Computed values

## W4GaGeC2 [P-6m2]
PET-OMat-S (machine-learned potential) results
mean atomic volume: 13.5 Å³/atom

## RbLiMoO₄ (rubidium lithium molybdenum oxide) [I4̄, No. 82]
r2SCAN+D3(BJ)-ATM results
mean atomic volume: 18.1 Å³/atom

## rock-salt AsIn [Fm3̄m, No. 225]
HSE06 hybrid DFT results
mean atomic volume: 22.9 Å³/atom
experimental value: AsIn (F-43m): volume = 27.79 Å³/atom (diffraction)

## NaLaTe₂ (sodium lanthanum telluride) [R3̄m, No. 166]
r2SCAN meta-GGA results
mean atomic volume: 34.9 Å³/atom

## Zr-Mo compound ZrMo₄ [R3̄m, No. 166]
DFT (PBEsol) results
mean atomic volume: 16.3 Å³/atom

## SnSi7 [Pmm2], at 0.5 GPa
r2SCAN meta-GGA results
mean atomic volume: 21.5 Å³/atom

## AlB2-type Si₂Y, +1.2% uniaxial strain along [1-100]
r2SCAN meta-GGA results
mean atomic volume: 19.0 Å³/atom
experimental value: unstrained Si2Y (P6/mmm): volume = 17.53 Å³/atom (diffraction)

## As₅PTa₆ [P6̄2m, No. 189]
DFT (PBEsol) results
mean atomic volume: 16.8 Å³/atom